Simulation summary

At the HSE06, on the structure from r²SCAN, of the electrons alone, at long wavelengths level, NaB2AsO6 in R-3, rhombohedral shows a Δn (HSE06) of 0.201 and a refractive index n (HSE06) of 1.697.

At the r2SCAN level, LaGaSb2 in C222_1, orthorhombic shows a calculated density of 6.71 g/cm^3, a ΔE vs. competing phases of 65 meV per atom, a crystal binding energy relative to isolated atoms of 3.78 eV/atom and an electronic DOS g(E_F) of 0.23 per eV per atom.

According to r2SCAN, rubidium tantalate (RbTaO3) in R3m, rhombohedral (remark: with a line 91% as strong at 137 cm⁻¹) has a phonon frequency ω of the strongest Raman-active mode with 120 < ω < 400 cm⁻¹ of 230 cm-1.

According to r²SCAN+D3, BiI2Br in Pnma has a m*_e along the lightest axis of 0.27 m_0, a maximum directional electron effective mass of 3.87 m_0, an electron density-of-states effective mass of 1.97 m_0, an interband spacing to the next-higher band at the electron band edge of 0.15 eV, a smallest splitting between the lowest and next conduction bands near the conduction band minimum of 0.00 eV and a smallest principal effective mass of holes of 0.59 m_0.

According to r²SCAN+rVV10, aluminum phosphate (AlPO4) in I-43d, cubic has a formation energy from the elements of -2.86 eV/atom. Experiment gives AlPO4 (P3221) a formation enthalpy of -1734 kJ/mol (298.15 K, HF solution calorimetry of Juza et al.).

At the HSE06 level, CsAc2CuTeS3 in Cmcm, orthorhombic shows a computed E_g of 2.50 eV.

At the r²SCAN+rVV10 level, CsK2Au3Bi2 in R-3m shows a total magnetic moment per atom of 0.00 Bohr magnetons per atom.

At the r2SCAN level, benitoite-type BaTiGe3O9 shows a formation energy from the elements of -2.40 eV/atom.

At the PBEsol level, Sc2Zr3S7 in C2/m, monoclinic shows a volume of 19.5 Å^3/atom.

At the PBEsol with the coupling to phonons level, L12 YPt3 in Pm-3m, cubic shows a γ of 10.09 mJ/(mol K²).

According to r2SCAN, CdZn2O3 in Cmc2_1, orthorhombic has a formation energy from the elements of -1.49 eV/atom.

According to r2SCAN, Sr3Ca2SnS6 in P1, triclinic has a calculated density of 3.50 g/cm^3, a ΔE vs. competing phases of 34 meV per atom and a crystal binding energy relative to isolated atoms of 4.65 eV/atom.

At the r2SCAN level, Y3AsS2 in R-3m, rhombohedral shows a width of the spectral range with hyperbolic behavior of 0.00 eV, a chroma √(a*² + b*²) of 17, a L* of 51, a color coordinate a* of 16, a b* value of -7 and a lowest plasma energy ħω_p over all polarisations of 3.64 eV.

At the r2SCAN level, In3GaN4 in P-43m, cubic shows a computed E_g of 0.28 eV.

At the r2SCAN level, Ti2CoGa8 in P4/mmm, tetragonal shows a volume of 15.1 Å^3/atom.

According to r²SCAN+rVV10, zirconium tetrabromide (ZrBr4) in P2/c, monoclinic has a formation energy from the elements of -1.58 eV/atom. As measured, ZrBr4 (cubic, Pa-3) has a formation enthalpy of -760.7 kJ/mol (298 K).